* TiFe₂BaO₆ (R3, rhombohedral): DFT-PBEsol lattice parameter a 5.310 angstrom, cell length c 14.23 angstrom, theoretical density 5.632 g/cm^3, ⟨d_NN⟩ 2.003 angstrom
* Zn3P2O8 (C2/c): DFT-PBE lattice parameter a 8.344 angstrom, lattice parameter b 5.659 angstrom, cell length c 15.61 angstrom, theoretical density 3.591 g/cm^3, ⟨d_NN⟩ 1.637 angstrom, lattice angle β of the conventional cell 104.3 degrees; vs lab value: a = 8.14, b = 5.63, c = 15.04 Å (on the paper's own axes), density = 3.83 g/cm³ (monoclinic)
* cubic PbTiO3 (Pm-3m), started as Pm-3m: DFT-PBE lattice parameter a 3.969 angstrom, theoretical density 8.051 g/cm^3, ⟨d_NN⟩ 2.149 angstrom, shortest Pb nearest-neighbor distance 2.806 angstrom; vs lab value: a = 3.96 Å (cubic perovskite); PbTiO3 (P4mm): density = 7.94 g/cm³
* tetragonal TiCaO₃: DFT-r2SCAN lattice parameter a 5.372 angstrom, cell length c 7.794 angstrom, theoretical density 4.014 g/cm^3, ⟨d_NN⟩ 2.046 angstrom, smallest first-neighbour distance of oxygen 1.949 angstrom, longest center-to-vertex distance in the O coordination polyhedron 1.950 angstrom; vs lab value: a = 5.498, c = 7.783 Å (tetragonal, high-temperature phase, between 1498 and 1634 K); TiCaO3 (Pnma): density = 4.1 g/cm³ (293 K)
* TaAlSe₄ (P6̄m2, hexagonal): PBE+D3(BJ) lattice parameter a 3.467 angstrom, cell length c 24.06 angstrom, theoretical density 6.946 g/cm^3, ⟨d_NN⟩ 2.575 angstrom
* ordered W₀.₅Mo₀.₅S₂ (R3m, rhombohedral), +1.5% uniaxial deformation along [11̄00]: PBE+D3(BJ) lattice parameter a 3.188 angstrom, cell length c 35.96 angstrom, theoretical density 6.483 g/cm^3, ⟨d_NN⟩ 2.403 angstrom, smallest first-neighbour distance of molybdenum 2.399 angstrom, longest center-to-vertex distance in the Mo coordination polyhedron 2.412 angstrom
* WP2 (C2/m): DFT-PBEsol lattice parameter a 8.461 angstrom, lattice parameter b 3.150 angstrom, cell length c 7.453 angstrom, theoretical density 9.419 g/cm^3, ⟨d_NN⟩ 2.379 angstrom, lattice angle β of the conventional cell 119.2 degrees; vs lab value: a = 8.49, b = 3.162, c = 7.456 Å (alpha, monoclinic OsGe2-type, single crystal, single-crystal X-ray diffraction, on the paper's own axes), density = 9.3 g/cm³ (α)
* ordered Ge₀.₇₅Si₀.₂₅O₂ (C2/m, monoclinic): DFT-PBEsol lattice parameter a 8.716 angstrom, lattice parameter b 5.676 angstrom, cell length c 4.373 angstrom, theoretical density 5.740 g/cm^3, ⟨d_NN⟩ 1.827 angstrom, lattice angle β of the conventional cell 90.20 degrees
* BaMnSb2 (I4/mmm), -0.5% biaxial strain in the (001) plane: DFT-PBE lattice parameter a 4.437 angstrom, cell length c 24.65 angstrom, theoretical density 5.965 g/cm^3, ⟨d_NN⟩ 3.044 angstrom, smallest first-neighbour distance of antimony 2.731 angstrom, longest center-to-vertex distance in the Sb coordination polyhedron 3.137 angstrom; vs lab value: unstrained BaMnSb2 (D023, I4/mmm): a = 4.53, c = 24.34 Å
* Sn₈Cu₃Au₅ (P2/m, monoclinic), +1% uniaxial deformation along [001]: DFT-PBEsol lattice parameter a 7.434 angstrom, lattice parameter b 4.204 angstrom, cell length c 10.74 angstrom, theoretical density 10.52 g/cm^3, ⟨d_NN⟩ 2.696 angstrom, smallest first-neighbour distance of gold 2.584 angstrom
* MoHf2C3 (P63mc), +3% uniaxial strain along [11-20]: DFT-PBEsol lattice parameter a 3.528 angstrom, cell length c 15.50 angstrom, theoretical density 9.475 g/cm^3, ⟨d_NN⟩ 2.053 angstrom, smallest first-neighbour distance of hafnium 2.120 angstrom, longest center-to-vertex distance in the Hf coordination polyhedron 2.293 angstrom
* AlTi₆SiC₄ (P6̄m2, hexagonal): DFT-PBEsol lattice parameter a 3.047 angstrom, cell length c 18.02 angstrom, theoretical density 4.474 g/cm^3, ⟨d_NN⟩ 2.201 angstrom, smallest first-neighbour distance of silicon 2.684 angstrom, longest center-to-vertex distance in the Si coordination polyhedron 2.684 angstrom; vs lab value: Ti3Si0.5Al0.5C2 (alloy, P63/mmc): density = 4.35 g/cm³ (polycrystal, 298 K)